Calculated properties

compound; space group; case; method; remark; formation energy [eV per atom]; experiment
TiMo2WGe8 (titanium molybdenum tungsten germanide); #6; -; PET-MAD-S 1.6 (machine-learned potential); -; -0.13; -
ordered LaCI0.5Br0.5; #8; -; MACE-MPA-0 (machine-learned potential); doubtful: it includes the strain energy of another functional's geometry; -1.14; -
Mo2SSe3; Pmn21; -; r2SCAN+rVV10; doubtful: it includes the strain energy of another functional's geometry; -0.83; -
La8Sn5Pb intermetallic; #82; -; MACE-MPA-0 (machine-learned potential); -; -0.76; -
TiSnS2Se2; #6; -; optB88-vdW; doubtful: it includes the strain energy of another functional's geometry; -0.83; -
MgGeSi2O6; #146; -; LDA; -; -2.62; -
Ti2AlC MAX phase; #194; -; PET-MAD-S 1.6 (machine-learned potential); -; -0.83; -
NaLi2Bi3S6 (sodium lithium bismuth sulfide); #12; -; GGA-PBE; -; -0.75; -
silicon dioxide; #155; -; MACE-MPA-0 (machine-learned potential); -; -2.95; SiO2 (low quartz (α-quartz), P3121): formation enthalpy = -910.9 kJ/mol (298 K)
Sn5S9Se; Cm; -; PET-OMat-S (machine-learned potential); doubtful: it includes the strain energy of another functional's geometry; -0.36; -
PdPt3Ge2Si2; #6; -; GGA-PBE; doubtful: it includes the strain energy of another functional's geometry; -0.50; -
In4Ga2TeSe5; #8; -; r2SCAN+D3(BJ); -; -0.60; -
NaAgCO3; P63/mmc; -; GGA-PBE; -; -1.22; -
HfTiO4; P21212; -; vdW-DF-cx; doubtful: it includes the strain energy of another functional's geometry; -3.51; HfTiO4 (orthorhombic alpha-PbO2 type, disordered, Pbcn): formation enthalpy = -2034 kJ/mol, or -3.513 eV/atom (powder, 298 K, oxide-melt solution calorimetry with tabulated oxide enthalpies)
Al8P4Sb3As; R3m; -; GGA-PBE; doubtful: it includes the strain energy of another functional's geometry; -0.37; -
Ba2SrZr3O9 (barium strontium zirconium oxide); #164; -; GGA-PBE; -; -3.29; -
Mg2Ag5 intermetallic; #12; -; GGA-PBE; -; -0.18; -
HfSn2SiO8; #47; -; GGA-PBEsol; -; -2.35; -
HfZrN2I2; R3m; -; r2SCAN+rVV10; doubtful: it includes the strain energy of another functional's geometry; -1.82; -
Y2ScAlO6 (yttrium scandium aluminum oxide); #187; -; MACE-MPA-0 (machine-learned potential); -; -3.52; -
InGaO3; R3c; -; MACE-MPA-0+D3(BJ) (machine-learned potential); -; -1.92; -
AuCuSn2; Pnnm; -; PBE+D3(BJ); doubtful: it includes the strain energy of another functional's geometry; -0.11; -
Hf6ZrN7 (hafnium zirconium nitride); #12; -; PET-OMAD-S (machine-learned potential); -; -1.94; -
tantalum ditelluride; #194; two-dimensional structure, 1-layer slab; PET-OMat-S (machine-learned potential); doubtful: it includes the strain energy of another functional's geometry; -0.34; -
ScAlTaNbO8; #8; -; GGA-PBEsol; -; -3.08; -
titanium mononitride; -; -; PET-MAD-S 1.6 (machine-learned potential); -; -1.99; formation enthalpy = -338 kJ/mol (rock-salt (B1), 293 K)
ordered In0.5Ga0.5Se; #160; two-dimensional structure, 1-layer slab; PBE+D3; doubtful: it includes the strain energy of another functional's geometry; -0.50; -
ZrSnSe4 (zirconium tin selenide); #10; two-dimensional structure, 1-layer slab; PBE+D3(BJ); -; -0.69; -
In6P3SbAs2; #157; -; GGA-PBEsol; -; -0.15; -
LaCu2InO4 (lanthanum copper indium oxide); #12; -; r²SCAN; -; -1.85; -
Hf2Ti5N7 (hafnium titanium nitride); #12; -; SevenNet-0 (machine-learned potential); -; -1.80; -
GeSi3C3Sn; #160; -; GGA-PBEsol; -; 0.30; -